DFT results

Compound & Space group & System & expt. & Method & Remark & Result \\
\hline
Ga$_2$AlPAs$_2$ (11$\bar{2}$0) & P3m1 & 8.0 Å slab & - & r²SCAN & doubtful: it includes the strain energy of another functional's geometry & surface energy 0.79 J/m² \\
ordered Hf$_{0.5}$Ti$_{0.5}$O$_2$ (100) & I$\bar{4}$m2 & 5.8 Å slab & - & PBEsol+U & - & E$_{vac}$ − E$_{VBM}$ 6.54 eV \\
Zr4Al3 & Cmmm & neutral Zr-on-Al antisite, 28-atom cell, Al-rich & - & DFT-LDA & doubtful: it includes the strain energy of another functional's geometry & E$_f$ 2.64 eV \\
hexagonal niobium disilicide (0001) & - & 8.8 Å slab & - & GGA-PBEsol & - & surface energy 2.50 J/m² \\
Al$_3$PAs$_2$ (010) & Imm2 & 18.0 Å slab & - & HSE06@PBE & - & conduction band minimum below the vacuum level 4.17 eV \\
CdHg$_2$S$_3$ & P3m1 & - & - & MACE-MPA-0 (machine-learned potential) & - & formation energy -0.30 eV/atom \\
TaAsBr & - & neutral Ta vacancy in a sheet, 36-atom cell & - & GGA-PBE & doubtful & vacuum work function 4.17 eV \\
SbGaSe2Te & R3m & sheet, 1 layer & - & PBE+D3(BJ) & doubtful & E$_{vac}$ − E$_{VBM}$ 4.39 eV \\
rock-salt BaSe & Fm-3m & (110) surface, 9.4 Å film & BaSe (cubic, Fm-3m): ionisation energy 4.7 eV (298 K, photoelectric threshold) & GGA-PBE & - & E$_{vac}$ − E$_{VBM}$ 3.97 eV \\
wurtzite ZnS & P63mc & (10-10) surface, 13.1 Å film & - & DFT-LDA & - & surface energy 0.60 J/m² \\
MnSe (manganese(II) selenide) & Fm$\bar{3}$m & (001) surface plane, 12.8 Å slab & - & DFT-LDA & - & vacuum work function 4.32 eV \\
NbAs (niobium monoarsenide) & I4$_1$md & Mo substitutional on Nb ($\mathrm{Mo_{Nb}}$), 25% Mo doping & - & GGA-PBEsol & - & lattice parameter a 3.426 Å; lattice parameter c 11.43 Å; average distance from the dopant site to its 6 nearest neighbors 2.582 Å; lattice volume change on a per-atom basis -2.111 % \\
ordered Hf$_{0.5}$Zr$_{0.5}$S$_2$ & C2/m & two-dimensional crystal, 2 ML & - & GGA-PBEsol & - & theoretical E$_{gap}$ 0.98 eV \\
ordered In$_{0.25}$Ga$_{0.75}$P$_{0.25}$Sb$_{0.75}$ & Pm & - & - & vdW-DF-cx & - & theoretical E$_{gap}$ 0.00 eV \\
Mn2SSe & R-3m & I substituting for Se, 1 in 7 & - & PET-OMat-S (machine-learned potential) & - & substitutional energy 1.04 eV \\
Nb$_6$CN$_2$ & P312 & - & - & DFT-LDA & doubtful: it includes the strain energy of another functional's geometry & Nb$_2$N–Nb$_2$C mixing energy (P$\bar{3}$1m endmembers as reference) -22.87 meV per atom \\
ordered InSe$_{0.5}$S$_{0.5}$ & P3m1 & - & - & PBE+D3(BJ) & - & lattice parameter a 3.959 Å; lattice parameter c 16.33 Å; ρ 5.106 g cm⁻³; mean NN distance 2.598 Å; average interlayer distance d 8.163 Å \\
θ-aluminium oxide & C2/m & neutral Al monovacancy ($\mathrm{V_{Al}}$) (6-fold site), 30-atom supercell, Al-rich conditions & - & PET-OMat-S (machine-learned potential) & - & E$_f$ 12.27 eV \\
GaS (gallium monosulfide) & R$\bar{3}$m & two-dimensional crystal, 2 ML & - & DFT-LDA & - & conduction band minimum below the vacuum level 4.27 eV \\
Ga3AsBi2 & Cm & neutral Ga-on-As antisite, 30-atom cell, from the pure elements & - & GGA-PBEsol & - & E$_f$ 1.10 eV \\
ordered AlAs$_{0.25}$P$_{0.25}$Sb$_{0.5}$ & Pm & - & - & PET-OMAD-S+D3(BJ) (machine-learned potential) & - & isotropic shear modulus μ (Hill approximation) 32.37 GPa; polycrystalline Young's modulus (Hill) 83.41 GPa; highest phonon frequency at q = 0 for the cell used in the calculation 415.7 cm^-1; Al$_2$AsSb–Al$_2$PSb mixing energy (Pmn21 endmembers as reference) 1.181 meV per atom; Poisson's ratio (Hill) 0.288; Vickers hardness H$_V$ from an empirical formula 4.888 GPa \\
RbAgHfTe$_3$ (010) & P2$_1$/m & 8.3 Å slab & - & PW91 & - & conduction band minimum below the vacuum level 3.27 eV \\
FePbGeTaO6 & F-43m & - & - & BLYP & - & maximum site-projected spin moment 3.985 Bohr magnetons \\
ordered Ta$_{0.25}$Nb$_{0.75}$N & Imm2 & - & - & GGA-PBEsol & - & density of states within about 0.2 eV of the Fermi energy 0.097 states/eV per atom \\
α-moly disilicide & - & - & - & AM05 & - & density of states within about 0.2 eV of the Fermi energy 0.086 states/eV per atom \\
1T-tin(IV) sulfide & - & two-dimensional crystal, 2 ML & SnS2 (P-3m1): ionisation energy 6.44 eV (single crystal, 300 K, slight surface contamination, possible band bending, XPS) & r²SCAN+D3(BJ) & - & E$_{vac}$ − E$_{VBM}$ 7.07 eV \\
TiMoC$_2$ & R$\bar{3}$m & - & - & GGA-PBE & - & lattice parameter a 3.059 Å; lattice parameter c 15.14 Å; ρ 6.818 g cm⁻³; mean NN distance 2.166 Å; shortest interatomic contact 2.161 Å \\
HfWTi2O8 & Pm & - & - & r²SCAN & - & density of states within about 0.4 eV of the Fermi energy 0.134 states/eV per atom \\
rock salt scandium mononitride & - & - & volume 11.39 Å³/atom (diffraction) & GGA-PBE & - & V/N 11.4 Å³/atom \\
wurtzite gallium(III) phosphide & - & - & GaP (P63mc): band gap 2.19 eV (nanostructure, film, 10 K, photoluminescence excitation) & revPBE+D3 & - & theoretical minimum direct band gap 1.414 eV \\
α-platinum(IV) oxide & P$\bar{3}$m1 & - & - & rev-vdW-DF2 & - & m$_h$* (harmonic average over directions) 2.329 mₑ \\
TaW (100) & P2/m & 6.6 Å slab & - & GGA-PBE & - & vacuum work function 3.86 eV \\